First-principles data

1. SnTi$_2$Ba$_3$O$_9$ [P4/mmm], +0.8% biaxial strain in the (100) plane: DFT-PBE (remark: doubtful) hole effective mass m$_h$* harmonically averaged over directions 1.396 m0
2. MgZnO2 [Cm], P3m1 order: DFT (LDA) relative energy E$_{rel}$ (reference: Pm ordering) -2.427 meV per atom
3. SnSi4CGe4 [Imm2]: DFT-PBE cell volume per atom 20.6 Å³ per atom
4. aluminium antimonide: DFT-r2SCAN cell volume per atom 29.5 Å³ per atom [observed: volume = 28.86 Å³/atom (diffraction)]
5. Ga3Al2Sb3As2 [R3m]: MACE-MPA-0 (machine-learned potential) (remark: without LO-TO splitting) highest optical phonon frequency at Γ 318 cm-1
6. pyrochlore V$_2$Y$_2$O$_7$: PBE+U largest on-site spin moment 1.040 Bohr magnetons
7. InCo$_4$Fe$_2$Ge [R$\bar{3}$m]: SevenNet-0 (machine-learned potential) single-crystal elastic constant C44 33.87 GPa, Poisson's ratio (Hill) 0.403, polycrystalline longitudinal elastic wave velocity v$_l$ 5.468 km s⁻¹, transverse elastic wave velocity in the polycrystal 2.205 km s⁻¹, Debye temperature from elastic constants 320.5 K
8. Nb3V2N5 [R-3m], at 2 GPa: DFT-PBEsol lattice parameter a 3.013 Å, cell parameter along the c axis 36.79 Å, D$_{calc}$ 7.760 g/cm3, mean nearest-neighbour distance 2.109 Å, d$_{min}$(Nb–first shell) 2.168 Å, first-shell Nb bond distance (max.) 2.173 Å